Calculated properties

formula; space group; case; functional; remark; result; measured
Ruddlesden-Popper Sr2TiO4; -; (110) plane strained biaxially by -2%; PW91; doubtful; conduction-band effective mass 0.61 m_e; -
Al2SiO5; Cmcm; -; HSE06@PBE; -; theoretical smallest direct gap 7.540 eV; Al2SiO5 (Pnma): band gap 9.1 eV (single crystal, XPS valence edge plus core-level electron energy loss onset)
pyrochlore Bi2Sn2O7; Fd-3m; -; DFT-LDA; -; conduction-band effective mass 0.38 m_e; -
magnesium copper oxide (Mg3CuO4); C2/m; -; vdW-DF-C09; -; net magnetic moment μ 0.12 μB per atom; -